Computed values

Mg4SnTeSe4 (space group Cm) by vdW-DF2 (remark: doubtful: it includes the strain energy of another functional's geometry) → formation energy per atom -1.1 eV per atom
CuNb2Se6, 2D form by BLYP → work function 5.0 eV
SrZn3Ga2 (space group P6/mmm, hexagonal), neutral point defect V_Zn, 36 atoms/cell by GGA-PBEsol → density of states N(E) averaged over approximately EF ± 0.4 eV 0.348 states/eV per atom
BaCaZnSe3 (space group Cmcm), neutral Se vacancy (6-fold site), 36-atom cell by DFT-LDA → computed widest band gap in the vicinity of the Fermi level 1.641 eV, computed HOMO-LUMO energy gap ΔEHL 1.641 eV
Pd7InBi2Te2 (space group I4/mmm, tetragonal), neutral point defect V_Pd (10-fold site), 24-atom simulation cell, with respect to the elemental phases by DFT-LDA (remark: doubtful: it includes the strain energy of another functional's geometry) → formation enthalpy 1.3 eV
Zr4CoAg (space group P4/mmm, tetragonal) by EAM (force field) → G_Hill 30.97 GPa, VRH Young's modulus 84.77 GPa, single-crystal elastic constant C11 140.1 GPa, single-crystal elastic constant C12 82.71 GPa, single-crystal elastic constant C13 102.5 GPa, single-crystal elastic constant C33 114.4 GPa
Sr5Pb3F (space group Fmmm, orthorhombic), neutral point defect F_i, 36-atom simulation cell, with respect to the elemental phases by DFT-LDA (remark: doubtful: it includes the strain energy of another functional's geometry) → formation enthalpy -5.3 eV
Sr2PtZn (space group P21/m), (100) surface, 11.5 Å film by r²SCAN+SOC (remark: doubtful) → density of states N(E) averaged over approximately EF ± 0.2 eV 0.453 states/eV per atom
Y2CN2O2 (space group P63/mmc, hexagonal), point defect Si_C, 1 in every 6 substituted by SG4 → ΔE_sub 1.9 eV
HfNiGa (space group P-62m, hexagonal), point defect Zn_Ga, 1 in every 9 substituted by GGA-PBEsol → ΔE_sub 0.6 eV
SrPt3Ga4 (space group P4/mmm, tetragonal) by r²SCAN+SOC → formation energy per atom -0.8 eV per atom
Cd2Zn2Se3Te (space group R3m), (11-20) surface, 4.2 Å film by r²SCAN → ionization energy 5.9 eV
Al4HfZr2C6 (space group R-3m, rhombohedral), neutral point defect V_C (next to 3 Al and 3 Zr), 52-atom simulation cell, with respect to the elemental phases by r²SCAN → formation enthalpy 1.2 eV
Sr4Ca3Au2 (space group C2/m), (010) surface, 4.1 Å film by HISS (remark: doubtful: it includes the strain energy of another functional's geometry) → surface energy γ 0.4 J m⁻²
Sc3PdAg2 (space group P4/mmm, tetragonal), neutral point defect V_Sc (14-fold site), 24-atom simulation cell, with respect to the elemental phases by GGA-PBEsol → formation enthalpy 2.1 eV
TlMnAlF6 (space group P312), neutral H interstitial, 27-atom cell, from the pure elements by MS1 (remark: doubtful: it includes the strain energy of another functional's geometry) → formation enthalpy 1.6 eV
AlNbO4 (space group F-43m), neutral Al vacancy, 24-atom cell by HLE16 → total magnetic moment per cell 3.002 μ_B, maximum local spin moment 0.673 μ_B
cubic MgO2, point defect Ca_Mg, 1 in every 16 substituted by GGA-PBEsol → computed widest band gap in the vicinity of the Fermi level 3.895 eV, computed HOMO-LUMO energy gap ΔEHL 3.895 eV; vs measured: MgO2 (Pa-3): optical gap 4.41 eV (nanostructure, UV-Vis absorption)
La2Pd3AuSb4 (space group P-4m2, tetragonal), neutral point defect Au_La, 30 atoms/cell by r²SCAN → density of states N(E) averaged over approximately EF ± 0.4 eV 0.363 states/eV per atom
Na2Li2SrP2 (space group R-3m, rhombohedral), neutral point defect V_P, 49 atoms/cell by DD-r²SCANH (remark: doubtful) → total magnetic moment per cell 1 μ_B
Ti3Pt2Zn (space group Pmma, orthorhombic) by HSE → density of states N(E) averaged over approximately EF ± 0.4 eV 0.383 states/eV per atom, spin polarization ratio near the Fermi energy 18.53 %
Al2AsSb (space group C2/m), Si substituting for Sb, 1 in 18 by HSE → ΔE_sub 0.8 eV
Hf2IrPd (space group C2/m, monoclinic), (001) facet, 19.9 Å thick film by SevenNet-0 (machine-learned potential) → surface energy γ 1.5 J m⁻²
HfS2 (space group R-3m, rhombohedral), 2D form, 4-layer-thick film by HSE06+D3 → computed direct band gap 2.854 eV